First-principles data

Ti3InN (#47)
functional: r2SCAN
density of electronic states g(E) within roughly 0.2 eV on either side of the Fermi level: 0.650 states/eV per atom
polarization-averaged intraband plasma energy: 2.986 eV
direction-averaged resistivity scaling figure of merit (ρ0λ): 16.32 10⁻¹⁶ Ω m²

TaAg2In (#10)
functional: PBEsol
density of electronic states g(E) within roughly 0.2 eV on either side of the Fermi level: 0.534 states/eV per atom
mean Fermi speed: 4.269 10⁵ m/s
Hill-averaged shear modulus GH: 31.28 GPa
Young's modulus (Voigt–Reuss–Hill average): 86.81 GPa
polarization-averaged intraband plasma energy: 4.543 eV
direction-averaged resistivity scaling figure of merit (ρ0λ): 14.06 10⁻¹⁶ Ω m²

MgPbCdSnTe4 (#10)
functional: optB88-vdW
remark: doubtful: it includes the strain energy of another functional's geometry
ΔHf: -0.46 eV atom⁻¹

MgScCuTe3 (P21/m)
functional: r2SCAN
calculated E_gap: 0.55 eV

GaAlB3N5 (#160)
functional: r2SCAN
cell length a: 2.807 Å
lattice parameter c: 34.53 Å
mass density: 4.213 g/cm^3
average nearest-neighbor distance ⟨dNN⟩: 1.622 Å
shortest Al–X distance (X in the first shell): 1.785 Å
longest Al–X distance (X = first-shell neighbor): 1.875 Å

Y2In3Ga3P8 (#156)
functional: r2SCAN
lowest zone-center optical phonon frequency (negative if imaginary): -30.81 cm⁻¹

Bi2Sb2SeSTe4 (#10)
functional: rVV10
average volume per atom: 32.5 Å³ per atom

MgPbCdZnTe4 (P2/m)
functional: LAK
remark: doubtful: it includes the strain energy of another functional's geometry
ΔHf: -0.39 eV atom⁻¹

Nb5Cr (#65)
functional: LDA
density of electronic states g(E) within roughly 0.2 eV on either side of the Fermi level: 1.275 states/eV per atom

dilithium peroxide (LiO) (#189), +1% axial strain in the [1-100] direction
functional: PET-OMAD-S (machine-learned potential)
average volume per atom: 8.1 Å³ per atom
lab value: unstrained LiO (P63/mmc): volume 8.37 Å³/atom (diffraction)

Sr3Cu2Mg2P4 (#164)
functional: HSE06
bulk modulus K: 63 GPa

half-Heusler HfPtGe (#216), (111)-plane biaxial strain: +1.6%
functional: PBEsol
average volume per atom: 19.4 Å³ per atom

Ta2WTi (#225)
functional: LDA (VWN)
density of electronic states g(E) within roughly 0.2 eV on either side of the Fermi level: 1.475 states/eV per atom

V2Cu (#69)
functional: PBEsol
remark: without LO-TO splitting
top zone-centre optical mode: 301 cm⁻¹

AsSe3S2F (#1)
functional: rVV10
remark: doubtful: the cell and its end members may not have kept one structure
ΔE_mix vs. P1 AsS5F and P1 AsSe5F: 10.79 meV per atom

CaCu2O4 (Pmna)
functional: r2SCAN
lowest zone-center optical phonon frequency (negative if imaginary): 105.1 cm⁻¹
direction-averaged lattice contribution to the thermal conductivity at 300 K: 9.183 W m⁻¹ K⁻¹
lattice thermal conductivity (κxx + κyy + κzz)/3 at 300 K with one isotope per element: 9.282 W m⁻¹ K⁻¹